Calculated properties

- Mg2Zn2SnGe3O12 (#146): MACE-MPA-0 (machine-learned potential) formation energy from the elements -2.0 eV atom⁻¹
- ilmenite LiNbO3: PBE average volume per atom 11 Å^3/atom; vs experiment: volume 11.26 Å³/atom (diffraction)
- SnSiGe2 (#160), (11-20) surface plane, 6.2 Å film, hydrogen-capped: WC EA 3.4 eV
- AlGa2PAs2 (#1): PBEsol average nearest-neighbor distance around Al (CN = 4) 2.425 Å
- TaTi3Si4 (#47), Al(Si) (site 1 of 2), 1 in 16: PBEsol a 3.587 Å, b lattice parameter 4.265 Å, c 7.594 Å, avg. dopant–NN distance (12 neighbors) 2.750 Å, ΔV_atom/V_atom 0.327 %
- TaSi2, (0001) film, about 9 Å thick, with Al for the outermost Si: PBE theoretical bandgap 0.0 eV
- face-centered cubic Pd, (001) surface plane, 3.9 Å film: PBEsol mean nearest-neighbour distance 2.690 Å, geometric slab thickness excluding atomic radii 1.867 Å, closest atom–atom distance 2.690 Å
- CdZnTe2, film with its surfaces parallel to the (110) planes, about 9 Å thick: PBE+D3(BJ) theoretical minimum direct band gap 1.645 eV